DFT results

| Formula | Space group | System | experiment | Method | Calculated band gap Eg [eV] |
|---|---|---|---|---|---|
| rhombohedral ScLiS₂ | R3̄m | - | - | PBE0 | 3.15 |
| rhombohedral CuScO₂ (copper scandium oxide) | R3̄m | using the CuGaO₂ cell parameters | unstrained CuScO2 (3-layer polytype, R-3m): optical gap = 3.88 eV (powder, UV-vis absorption spectra) | r2SCAN | 2.15 |